formula  space group  system  theory  remark  result  experimental value
MgO2Sn  P4mm  under an applied pressure of 6 GPa  r2SCAN+D3(BJ)  -  lattice constant a 3.757 Å; lattice constant c 4.142 Å; density 4.971 g/cm³; mean distance to the nearest neighbour 2.017 Å; shortest distance from Mg to its first shell of neighbours 1.971 Å; longest distance from Mg to its first shell of neighbours 1.971 Å  -
body-centered cubic potassium  -  -  r2SCAN+D3(BJ)+SOC  -  elastic constant C44 2.73 GPa; Poisson's ratio (Hill average) 0.332  C44 1.88 GPa (single crystal, 298 K, adiabatic), Poisson's ratio 0.35 (bcc, 298 K, annealed)
iridium ditelluride (IrTe2)  C2/m  -  PW91  -  density of states within about 0.2 eV of the Fermi level 0.248 states/eV per atom  -
MoN3Zr2  P-3m1  under biaxial strain of +2% in the (0001) plane  PET-OMAD-S (machine-learned potential)  -  volume 11.3 Å³/atom  -
CaPbZr2O6  P4/mmm  -  DFT (PBEsol)  -  density 6.241 g/cm³; mean distance to the nearest neighbour 2.220 Å; lattice constant a 4.119 Å; lattice constant c 8.247 Å; mean distance from the Zr site to its 6 nearest neighbours 2.061 Å  -
Cr3FeSi4  R3  -  DFT (PBEsol)  doubtful  largest spin moment on one atom 0.787 μB  -
Lu2PbPd2  P4/mbm  -  r2SCAN meta-GGA  -  density of states within about 0.2 eV of the Fermi level 0.487 states/eV per atom  -
yttrium tantalate (YTaO4)  P21  +2% biaxial strain parallel to (001), zero out-of-plane strain  DFT (PBEsol)  -  hole mass (harmonic mean over directions) 1.868 m_e; mean in-plane stress, positive in tension 8.661 GPa  -
RhRu9  P-6m2  under biaxial strain of -3% in the (0001) plane  DFT (PBEsol)  -  density of states within about 0.2 eV of the Fermi level 0.778 states/eV per atom; energy relative to the unstrained cell 61.12 meV/atom; mean in-plane stress, positive in tension -26.01 GPa  -
platinum monobismuthide (PtBi)  P63/mmc  using the MnBi cell parameters  DFT (PBEsol)  without LO-TO splitting  top optical phonon 156 cm-1  -
C5NNb2Ta2V2  Pm  under biaxial strain of -2% in the (001) plane  DFT-LDA  -  density of states within about 0.4 eV of the Fermi level 0.488 states/eV per atom  -
L21 MnRh2Sn  -  -  DFT (PBE)  -  energy of formation -0.41 eV/atom  -
lanthanum dibromide (LaBr2)  -  freestanding sheet, +2% in-plane biaxial strain  MACE-MPA-0 (machine-learned potential)  -  energy relative to the unstrained cell 3.989 meV/atom; mean in-plane stress, positive in tension 0.637 N/m  -
CaO8V4  R-3m  -  DFT (PBEsol)  -  lattice constant a 5.639 Å; lattice constant c 16.96 Å; density 3.967 g/cm³; mean distance to the nearest neighbour 1.979 Å  -
AsBInP  Pmm2  -  DFT (PBE)  -  density 4.955 g/cm³; mean distance to the nearest neighbour 2.223 Å; lattice constant a 3.628 Å; lattice constant b 3.737 Å; lattice constant c 5.722 Å; mean distance from the B site to its 4 nearest neighbours 2.139 Å  -
Cs2SeBr6  Fm-3m  +1% biaxial strain in the (001) plane  r2SCAN+D3(BJ)-ATM  without LO-TO splitting  top optical phonon 211 cm-1  -
Mo2Nb2W  R-3m  -  PET-OMAD-S (machine-learned potential)  -  elastic constant C44 87.87 GPa; Poisson's ratio (Hill average) 0.345; longitudinal speed of sound in a polycrystal 5.281 km/s; transverse speed of sound in a polycrystal 2.568 km/s; elastic Debye temperature 339.4 K  -
B2 TiOs  Pm-3m  -  r2SCAN meta-GGA  -  volume 14.6 Å³/atom  volume 14.47 Å³/atom (diffraction)
AsNiSe  P213  under an applied pressure of 16 GPa  DFT (PBE)  -  lattice constant a 5.651 Å; density 7.825 g/cm³; mean distance to the nearest neighbour 2.338 Å; shortest distance from As to its first shell of neighbours 2.330 Å; longest distance from As to its first shell of neighbours 2.453 Å; change in volume -11.16 %  AsNiSe (P213) at ambient pressure: a = 5.847 Å (diffraction); AsNiSe (jolliffeite, Pa-3) at ambient pressure: density 7.1 g/cm³
Cd2Te3Zn  Imm2  under biaxial strain of -3% in the (010) plane  bond-order (force field)  -  volume 30.6 Å³/atom  -
HgMnSi  F-43m  using the AuMnSi cell parameters  r2SCAN meta-GGA  -  lowest optical phonon at the zone centre (negative if imaginary) 200.7 cm⁻¹  -
GaNaSe2  I-42d  -  DFT (PBEsol)  without LO-TO splitting  top optical phonon 254 cm-1  -
NiPd  R-3m  -  r2SCAN meta-GGA  doubtful  net moment 0.57 μB/atom  -
InGaScAlO6  R3  -  r2SCAN meta-GGA  -  theoretical smallest direct gap 4.124 eV  -